First-principles data

With DFT (PBE), we obtain for Lu3Cr2Si3 (Cmcm) a largest spin moment on one atom of 2.150 μB.

Calculations on LaO₂SV (P4/mmm, no. 123) with DFT (PBE) (remark: doubtful) yield a largest spin moment on one atom of 1.410 μB.

Calculations on Cr₂CuO₃ (C2/m, no. 12) with DFT (r2SCAN) yield a largest spin moment on one atom of 3.531 μB.

Experiment gives MnO2 (P42/mnm) an ordered moment of 2.34 μB (for Mn). Calculations on MnO₂ (manganese dioxide) (I4₁/amd, no. 141) with DFT (PBE) (remark: not the ground state) yield a largest spin moment on one atom of 2.487 μB and an energy relative to the Fd-3m structure of 31.58 meV/atom.

With PBE+U, we obtain for Be₃F₉NaNi (P6̄c2, no. 188) a largest spin moment on one atom of 1.850 μB.

Calculations on MnO₃Zr (R3̄, no. 148) (+0.8% strain applied along the [11̄00] axis) with DFT (PBEsol) yield a largest spin moment on one atom of 4.380 μB, an energy relative to the unstrained cell of 0.341 meV/atom and a uniaxial stress, positive in tension of 1.267 GPa.

Calculations on Ni5B3O9F (Cm) with PBE+U yield a largest spin moment on one atom of 1.810 μB.

Calculations on CrO2 (Pnma) (spins alternating (010) planes) with DFT (PBEsol) yield a largest spin moment on one atom of 1.456 μB and an energy relative to the ferromagnetic start of 211.0 meV per Cr atom.

In the lab, unstrained CrN (phase not stated) shows an ordered moment of 2.4 μB (for Cr, 77 K). Calculations on CrN (chromium nitride) (I4/mmm, no. 139) (under biaxial strain of +2.4% in the (001) plane) with PW91 yield a largest spin moment on one atom of 2.069 μB.

With DFT (r2SCAN), we obtain for Bi2Cr3SbO9 (C2/m) a largest spin moment on one atom of 2.820 μB.

Calculations on MoS₂Se₂V (P3m1, no. 156) (under biaxial strain of -2.4% in the (0001) plane) with DFT (LDA) yield a largest spin moment on one atom of 0.491 μB.

In the lab, YNiO3 (phase not stated) shows an ordered moment of 1.4 μB (for Ni, Ni2+ site, expanded octahedra, neutron diffraction). With PBE+U, we obtain for YNiO3 (Pnma) a largest spin moment on one atom of 1.390 μB.

Measurements on AgCrS2 (R3m) find an ordered moment of 2.66 μB (for Cr, at 1.5 K, by neutron diffraction, on a powder). Calculations on AgCrS₂ (silver chromium disulfide) (R3m, no. 160) (ferromagnetically ordered) with HSEsol yield a largest spin moment on one atom of 3.010 μB.

Calculations on Cr3MnSe4 (P2/m) (+3.6% uniaxial strain along [100]) with hybrid DFT (HSE06) yield a largest spin moment on one atom of 4.318 μB.

Calculations on FeLi₂O₈V₃ (Cmc2₁, no. 36) with DFT (r2SCAN) yield a largest spin moment on one atom of 4.090 μB.

With DFT (r2SCAN), we obtain for F₁₁LaV₂ (I4/mcm, no. 140) a largest spin moment on one atom of 0.980 μB.